formula & symmetry & method & net spin magnetization [T] & measured \\
\hline
ZnMnCr4S8 & F-43m & r2SCAN+SOC & 0.32 & - \\
Ti$_5$Mn$_4$Al & P4/mmm & r2SCAN+SOC & 0.19 & - \\
CoPd$_7$ & Fm-3m & r2SCAN+SOC & 0.48 & - \\
ZnCr2PaO8 & F222 & r2SCAN+SOC & 0.23 & - \\
EuReH$_9$ & P6$_3$/mmc & r2SCAN+SOC & 0.85 & - \\
Ni$_7$Cu & Fm-3m & r2SCAN+SOC & 0.63 & - \\
τ-Ti$_3$Co$_{20}$B$_6$ & - & r2SCAN+SOC & 0.96 & Ti3Co20B6 (phase not stated): saturation moment per atom 0.469 μB (4.2 K, at 1.8 T) \\
Zr$_9$Co$_7$In$_{14}$ & Fm-3m & r2SCAN+SOC & 0.06 & - \\
La$_3$MgCo$_8$ & R3m & r2SCAN+SOC & 0.17 & - \\
B2 TiCo & Pm-3m & r2SCAN+SOC & 0.39 & - \\
Mn$_7$ZnN$_2$ & P4/mmm & r2SCAN+SOC & 1.11 & - \\
elpasolite Cs$_2$KGdCl$_6$ & - & r2SCAN+SOC & 0.24 & - \\
AlV4S8 & F-43m & r2SCAN+SOC & 0.26 & - \\
ScCo4Ru & F-43m & r2SCAN+SOC & 1.23 & - \\
Y$_{12}$Fe$_6$Zn & Im-3 & r2SCAN+SOC & 0.22 & - \\
Fr$_2$RbRuF$_6$ & Fm-3m & r2SCAN+SOC & 0.06 & - \\
BaMnUO6 & P312 & r2SCAN+SOC & 0.25 & - \\
NbFeSn & F-43m & r2SCAN+SOC & 0.21 & - \\
Mn$_4$Ni$_{15}$Al & P4/mmm & r2SCAN+SOC & 1.20 & - \\
NbRhSb & F-43m & r2SCAN+SOC & 0.19 & - \\
PaVO$_4$ & Cmmm & r2SCAN+SOC & 0.30 & - \\
Y2Mn3FeGe4 & P-4m2 & r2SCAN+SOC & 0.38 & - \\
V$_4$SiTe$_8$ & F-43m & r2SCAN+SOC & 0.27 & - \\
CrFe$_3$ & Cmmm & r2SCAN+SOC & 1.73 & - \\
SrEu$_2$I$_6$ & P-31m & r2SCAN+SOC & 0.40 & - \\
Ti4Mn3Ga & P4/mmm & r2SCAN+SOC & 0.17 & - \\
MnFeNiSn & F-43m & r2SCAN+SOC & 0.99 & MnFeNiSn (alloy, disordered quaternary Heusler, F-43m): saturation moment per atom 1.045 μB (magnetisation) \\
CrMnFeGe & F-43m & r2SCAN+SOC & 0.24 & - \\
NaLi$_2$MnO$_4$ & Pmn2$_1$ & r2SCAN+SOC & 0.26 & - \\
SrEuH$_2$Br$_2$ & P4mm & r2SCAN+SOC & 0.64 & - \\
Mn$_5$Se$_8$ & F-43m & r2SCAN+SOC & 0.76 & - \\
B2 CoBe & - & r2SCAN+SOC & 0.33 & - \\